* Tm4CoGa6Al6 [Im-3m]: PBE a-axis lattice constant 8.520 angstrom
* In3Ga5Te3Se5 [No. 156], -0.8% biaxial strain in the (11-20) plane: PBE+D3(BJ) a-axis lattice constant 3.959 angstrom, lattice parameter c 32.66 angstrom, crystallographic density Dx 5.475 g/cm³, mean nearest-neighbour (NN) spacing 2.583 angstrom, smallest first-neighbour distance of selenium 2.527 angstrom, distance from selenium to the furthest atom in its first coordination sphere 2.650 angstrom
* RuCoNi2 [No. 9], +1.2% uniaxial strain along [100]: PBE a-axis lattice constant 5.180 angstrom, b-axis lattice constant 8.857 angstrom, lattice parameter c 4.822 angstrom, crystallographic density Dx 9.773 g/cm³, mean nearest-neighbour (NN) spacing 2.502 angstrom, smallest first-neighbour distance of cobalt 2.488 angstrom
* Cd2HgF6 [No. 164], -3% biaxial strain in the (0001) plane: r2SCAN a-axis lattice constant 3.741 angstrom, lattice parameter c 9.897 angstrom, crystallographic density Dx 7.467 g/cm³, mean nearest-neighbour (NN) spacing 2.322 angstrom, smallest first-neighbour distance of cadmium 2.309 angstrom, distance from cadmium to the furthest atom in its first coordination sphere 2.423 angstrom
* Mg2ZnSTe2 [No. 156]: PBE a-axis lattice constant 4.335 angstrom, lattice parameter c 10.77 angstrom, crystallographic density Dx 3.801 g/cm³, mean nearest-neighbour (NN) spacing 2.603 angstrom
* ordered Ge1.5Sn1.5N4 [No. 166], -2% biaxial strain in the (11-20) plane: PBEsol a-axis lattice constant 6.048 angstrom, lattice parameter c 14.66 angstrom, crystallographic density Dx 7.246 g/cm³, mean nearest-neighbour (NN) spacing 1.953 angstrom, smallest first-neighbour distance of nitrogen 1.849 angstrom, distance from nitrogen to the furthest atom in its first coordination sphere 2.147 angstrom
* B5P2As2Sb [No. 44]: r2SCAN a-axis lattice constant 3.374 angstrom, b-axis lattice constant 3.376 angstrom, lattice parameter c 23.99 angstrom, crystallographic density Dx 4.710 g/cm³, mean nearest-neighbour (NN) spacing 2.048 angstrom
* Ba2TiSnO6 [No. 123]: r2SCAN a-axis lattice constant 5.744 angstrom, lattice parameter c 4.079 angstrom, crystallographic density Dx 6.630 g/cm³, mean nearest-neighbour (NN) spacing 2.176 angstrom
* InCrBr3 [No. 14], -0.5% biaxial strain in the (001) plane: rev-vdW-DF2 a-axis lattice constant 4.103 angstrom, b-axis lattice constant 14.72 angstrom, lattice parameter c 9.338 angstrom, crystallographic density Dx 4.801 g/cm³, mean nearest-neighbour (NN) spacing 2.662 angstrom, smallest first-neighbour distance of chromium 2.505 angstrom
* ordered Ge0.875Si0.125 [No. 12], +0.5% biaxial strain in the (001) plane: PBEsol a-axis lattice constant 11.34 angstrom, b-axis lattice constant 8.035 angstrom, lattice parameter c 7.985 angstrom, crystallographic density Dx 4.899 g/cm³, mean nearest-neighbour (NN) spacing 2.433 angstrom, smallest first-neighbour distance of germanium 2.415 angstrom
* ordered AgCl0.75Br0.25 [No. 123]: PBEsol a-axis lattice constant 3.375 angstrom, lattice parameter c 13.46 angstrom, crystallographic density Dx 6.693 g/cm³, mean nearest-neighbour (NN) spacing 2.909 angstrom
* 4H-silicon carbide [No. 186], +1% uniaxial strain along [0001]: PBE a-axis lattice constant 3.092 angstrom, lattice parameter c 10.23 angstrom, crystallographic density Dx 3.145 g/cm³, mean nearest-neighbour (NN) spacing 1.897 angstrom, smallest first-neighbour distance of carbon 1.896 angstrom, distance from carbon to the furthest atom in its first coordination sphere 1.919 angstrom [observed: unstrained SiC (4H, P63mc): a = 3.08 Å (may contain about 1 at% Al, X-ray diffraction), density = 3.2 g/cm³]
* Fe3AlB [No. 221]: PBEsol a-axis lattice constant 3.773 angstrom, crystallographic density Dx 6.349 g/cm³, mean nearest-neighbour (NN) spacing 2.043 angstrom
* NbW3O8 [No. 65]: PBEsol a-axis lattice constant 6.989 angstrom, b-axis lattice constant 6.998 angstrom, lattice parameter c 5.510 angstrom, crystallographic density Dx 9.518 g/cm³, mean nearest-neighbour (NN) spacing 1.990 angstrom, smallest first-neighbour distance of oxygen 1.939 angstrom
* HfZrTiGeO8 [No. 82], +1.5% uniaxial strain along [001]: PBEsol a-axis lattice constant 4.891 angstrom, lattice parameter c 10.58 angstrom, crystallographic density Dx 6.797 g/cm³, mean nearest-neighbour (NN) spacing 1.873 angstrom, smallest first-neighbour distance of titanium 1.856 angstrom, distance from titanium to the furthest atom in its first coordination sphere 1.856 angstrom
* ordered Ga1.5Al0.5O3 [No. 8], +2% uniaxial strain along [010]: PBEsol a-axis lattice constant 12.03 angstrom, b-axis lattice constant 3.067 angstrom, lattice parameter c 5.777 angstrom, crystallographic density Dx 5.337 g/cm³, mean nearest-neighbour (NN) spacing 1.858 angstrom, smallest first-neighbour distance of aluminum 1.864 angstrom
* RuCu2Al6 [No. 139]: PBEsol a-axis lattice constant 4.059 angstrom, lattice parameter c 17.55 angstrom, crystallographic density Dx 4.480 g/cm³, mean nearest-neighbour (NN) spacing 2.492 angstrom, smallest first-neighbour distance of ruthenium 2.505 angstrom, distance from ruthenium to the furthest atom in its first coordination sphere 2.505 angstrom
* iron [No. 139]: PBE a-axis lattice constant 2.419 angstrom, lattice parameter c 3.680 angstrom, crystallographic density Dx 8.614 g/cm³, mean nearest-neighbour (NN) spacing 2.419 angstrom, smallest first-neighbour distance of iron 2.419 angstrom, distance from iron to the furthest atom in its first coordination sphere 2.512 angstrom [observed: Fe (α (bcc), Im-3m): density = 7.86 g/cm³]
* V2Se8I [No. 97], -0.75% uniaxial strain along [110]: PBE a-axis lattice constant 9.751 angstrom, lattice parameter c 12.54 angstrom, crystallographic density Dx 4.792 g/cm³, mean nearest-neighbour (NN) spacing 2.483 angstrom, smallest first-neighbour distance of selenium 2.361 angstrom, distance from selenium to the furthest atom in its first coordination sphere 2.639 angstrom
* GeSi2 [No. 164]: PBEsol a-axis lattice constant 3.901 angstrom, lattice parameter c 9.558 angstrom, crystallographic density Dx 3.396 g/cm³, mean nearest-neighbour (NN) spacing 2.380 angstrom, smallest first-neighbour distance of germanium 2.404 angstrom, distance from germanium to the furthest atom in its first coordination sphere 2.416 angstrom
* Ta4MoWCo2 [No. 123]: PBE a-axis lattice constant 4.471 angstrom, lattice parameter c 6.326 angstrom, crystallographic density Dx 14.72 g/cm³, mean nearest-neighbour (NN) spacing 2.737 angstrom, smallest first-neighbour distance of molybdenum 2.736 angstrom, distance from molybdenum to the furthest atom in its first coordination sphere 2.736 angstrom
* GeSb2Se2Te2, 2D slab: PBE a-axis lattice constant 4.130 angstrom, mean nearest-neighbour (NN) spacing 2.876 angstrom, z_max − z_min of the atomic positions 10.84 angstrom
* ordered Ge0.25Si0.75 [No. 51]: r2SCAN a-axis lattice constant 3.883 angstrom, b-axis lattice constant 7.769 angstrom, lattice parameter c 5.493 angstrom, crystallographic density Dx 3.144 g/cm³, mean nearest-neighbour (NN) spacing 2.367 angstrom
* rocksalt lead selenide [No. 225], -2% uniaxial strain along [111]: PBE a-axis lattice constant 6.206 angstrom, crystallographic density Dx 7.958 g/cm³, mean nearest-neighbour (NN) spacing 3.103 angstrom, smallest first-neighbour distance of selenium 3.103 angstrom, distance from selenium to the furthest atom in its first coordination sphere 3.103 angstrom, average strain perpendicular to the loading direction 0.685 % [observed: unstrained PbSe (clausthalite, Fm-3m): density = 8.284 g/cm³ (single crystal); unstrained PbSe (rock salt, Fm-3m): a = 6.14 Å (298 K)]
* PbFe2O4 [No. 9]: PBE a-axis lattice constant 5.382 angstrom, b-axis lattice constant 9.458 angstrom, lattice parameter c 8.786 angstrom, crystallographic density Dx 5.686 g/cm³, mean nearest-neighbour (NN) spacing 1.925 angstrom, lattice angle β of the conventional cell 90.00 deg
* Sn3Ge5 [P3m1], +1.5% uniaxial strain along [11-20]: PBEsol a-axis lattice constant 4.224 angstrom, lattice parameter c 13.98 angstrom, crystallographic density Dx 5.472 g/cm³, mean nearest-neighbour (NN) spacing 2.573 angstrom, smallest first-neighbour distance of germanium 2.500 angstrom, distance from germanium to the furthest atom in its first coordination sphere 2.645 angstrom
* BaEuCuSi3 [No. 70]: PBE+U a-axis lattice constant 8.337 angstrom, b-axis lattice constant 14.36 angstrom, lattice parameter c 19.05 angstrom
* SrMnCu8Ga4 [I4/mcm]: PBE a-axis lattice constant 8.384 angstrom, lattice parameter c 12.12 angstrom
* HfGeO4 [P-421m]: PBEsol a-axis lattice constant 4.614 angstrom, lattice parameter c 6.130 angstrom, crystallographic density Dx 8.018 g/cm³, mean nearest-neighbour (NN) spacing 1.934 angstrom, smallest first-neighbour distance of hafnium 2.047 angstrom, distance from hafnium to the furthest atom in its first coordination sphere 2.087 angstrom
* AlCu [No. 166], +0.5% uniaxial strain along [0001]: PBE a-axis lattice constant 2.778 angstrom, lattice parameter c 12.44 angstrom, crystallographic density Dx 5.427 g/cm³, mean nearest-neighbour (NN) spacing 2.621 angstrom, smallest first-neighbour distance of aluminum 2.621 angstrom, distance from aluminum to the furthest atom in its first coordination sphere 2.778 angstrom [observed: unstrained AlCu (η, C2/m): density = 5.31 g/cm³]
* ordered Na0.5Li0.5C [No. 15]: PBE a-axis lattice constant 6.438 angstrom, b-axis lattice constant 6.159 angstrom, lattice parameter c 6.144 angstrom, crystallographic density Dx 1.495 g/cm³, mean nearest-neighbour (NN) spacing 1.820 angstrom, lattice angle β of the conventional cell 100.2 deg
* KSrCO3F [P-6m2]: PBEsol a-axis lattice constant 5.238 angstrom, lattice parameter c 4.695 angstrom, crystallographic density Dx 3.062 g/cm³, mean nearest-neighbour (NN) spacing 1.829 angstrom, smallest first-neighbour distance of strontium 2.347 angstrom, distance from strontium to the furthest atom in its first coordination sphere 2.628 angstrom [observed: a = 5.26, c = 4.696 Å]